Computed values

lead metastannate [R-3, #148] by r²SCAN -> cell volume per atom 17 Å^3/atom; vs expt.: PbSnO3 (Fd-3m): volume = 15.39 Å³/atom (diffraction)